crystal	space group	case	functional	remark	result	expt.
MgCdGe2AsP3	P1	-	r2SCAN+rVV10	-	static relative permittivity εr screening a point charge 12.1	-
monoclinic VTa3O	Cm, #8	-	r²SCAN	-	largest site-resolved magnetic moment 0.87 Bohr magnetons; μ_0M_s 0.00 T; spin polarization ratio at the Fermi energy (absolute value) 0.00 %; energetic preference for ferromagnetism over the lowest-lying alternative ordering -28 meV per magnetic atom	-
cubic Ga2BeO4	Fd-3m, #227	-	r²SCAN	-	rigidity modulus 128 GPa; Young's modulus 319 GPa	-
orthorhombic silicon ditelluride (SiTe2)	Ibam, #72	-	HSE	-	calculated Eg^dir 0.89 eV	-
GdHf3Ti8O23Cl	P1	-	r²SCAN	the magnetic order is undecided	largest site-resolved magnetic moment 6.86 Bohr magnetons; μ_0M_s 0.19 T	-
CsBi6Hf15N12	P-31m	-	r²SCAN	-	formation energy from the elements -1.4 eV atom⁻¹	-
orthorhombic CuZnGa2AlNH3Se5S	Pmn21, #31	-	HSE	-	calculated Eg^dir 1.18 eV	-
cubic InZn4Rb3F12	Im-3m, #229	-	r2SCAN+rVV10	-	density 5.23 g/cc; decomposition energy (negative if stable) 18 meV atom⁻¹; E_coh per atom 3.84 eV atom⁻¹	-
YMg3BeB15	Pm	-	r²SCAN	-	volume 9 Å³ per atom	-
orthorhombic Al2CS	Pmc21, #26	-	r²SCAN	-	rigidity modulus 72 GPa; Young's modulus 180 GPa	-
tetragonal Sr4As2S	I-42d, #122	-	HSE	-	calculated Eg^dir 2.16 eV	-
orthorhombic Nb14S5	Pnma, #62	-	r²SCAN	-	volume 16 Å³ per atom	volume 16.24 Å³/atom (diffraction)
rhombohedral AlCoO3 (0001) surface	R-3, #148	non-spin-polarized	r²SCAN	-	specific surface energy 2.5 J m-2	-
monoclinic Ni4GeAs	P21/m, #11	-	r²SCAN	-	formation energy from the elements -0.2 eV atom⁻¹	-
Rh3Au2Al4	I4/mmm	-	r²SCAN	-	volume 14 Å³ per atom	-
cubic Bi13O20	P23, #195	-	HSE	-	calculated band gap 1.6 eV	-